* Ge₄WPbO₈ (P2/m, No. 10), fixed Ge₄WSnO₈ cell: LAK mean density of states in a window of roughly ±0.4 eV centred on EF 0.222 states/eV per atom
* Si₃CGe₂ (Cm, No. 8), -1% biaxial strain parallel to (010): WC mean density of states in a window of roughly ±0.4 eV centred on EF 0.139 states/eV per atom
* hafnium titanium nitride HfTi₂N₃ (C2/m, No. 12), under biaxial strain of +3% in the (001) plane, other dimensions fixed: GGA-PBE mean density of states in a window of roughly ±0.4 eV centred on EF 0.431 states/eV per atom, E_strain 33.15 meV per atom, average in-plane normal stress (+ tensile, − compressive) 15.88 GPa
* copper manganese antimonide CuMnSb (I-4m2, No. 119): SCAN mean density of states in a window of roughly ±0.4 eV centred on EF 0.207 states/eV per atom, largest local magnetic moment (spin contribution) 4.153 μ_B; vs lab value: CuMnSb (F-43m): ordered moment 3.4 μB (for Mn, 10 K, time-of-flight neutron powder diffraction refinement)
* YHfZr2 (P3m1): GGA-PBE mean density of states in a window of roughly ±0.4 eV centred on EF 1.136 states/eV per atom
* Pt₄S₃Se₃Te₂ (Pm, No. 6): LAK mean density of states in a window of roughly ±0.4 eV centred on EF 0.338 states/eV per atom
* intermetallic Mn₂FeCo₃Ni₆ (Pmm2, No. 25): GGA-PBEsol mean density of states in a window of roughly ±0.4 eV centred on EF 1.122 states/eV per atom, spin polarization ratio near the Fermi energy -17.78 %, largest local magnetic moment (spin contribution) 3.105 μ_B
* In₃Al₃N₄As₂ (P3m1, No. 156), -0.75% biaxial strain parallel to (0001): LAK mean density of states in a window of roughly ±0.4 eV centred on EF 0.047 states/eV per atom